First-principles data

OFR2 run on NaTiFeBiO6 [R3] finished: density of states within about 0.4 eV of the Fermi level = 0.502 states/eV per atom, spin polarisation near the Fermi level = -21.56 %, largest spin moment on one atom = 2.572 μB
WC run on delafossite AgInO2, -3% uniaxial strain along [11-20] finished: lowest optical phonon at the zone centre (negative if imaginary) = 71.05 cm⁻¹
SCAN run on Ir4In4AlB [C2/m] finished: density of states within about 0.4 eV of the Fermi level = 0.326 states/eV per atom
HSE12 run on VGa [Cmcm] finished: volume = 13.9 Å³ per atom
Stillinger-Weber (force field) run on wurtzite CdTe, at 2 GPa finished: volume = 32.3 Å³ per atom [measured: CdTe (F-43m) at ambient pressure: volume 34.01 Å³/atom (diffraction)]
GFN1-xTB (tight binding) run on Ga3AlP3Sb [Cm] finished: volume = 23.4 Å³ per atom
DFT (PBEsol) run on beta-Y2NCl3 finished: volume = 22.3 Å³ per atom [measured: volume 21.86 Å³/atom (diffraction)]
hybrid DFT (HSE06) run on Ca2Zn2SiAs [P-6m2] finished: calculated band gap = 0.00 eV
DFT (PBEsol) run on cubic spinel MgV2O4, -1.6% uniaxial strain along [001] (remark: not the ground state) finished: density of states within about 0.4 eV of the Fermi level = 0.641 states/eV per atom, spin polarisation near the Fermi level = 72.73 %, largest spin moment on one atom = 1.500 μB, energy relative to the unstrained cell = 0.678 meV/atom, uniaxial stress, positive in tension = -1.010 GPa [measured: MgV2O4 (Fd-3m): ordered moment 0.47 μB (for V, the component along c, at a low temperature, by neutron diffraction, on a single crystal)]
hybrid DFT (HSE06) run on Ti3C [Cmmm] finished: volume = 14.3 Å³ per atom
r²SCAN+rVV10 run on Pd4AuCu [P4/mmm] finished: density of states within about 0.2 eV of the Fermi level = 1.208 states/eV per atom
DFT (PBEsol) run on GaAlSb2 [Pmm2] (remark: doubtful) finished: mean electron effective mass = 0.04 electron masses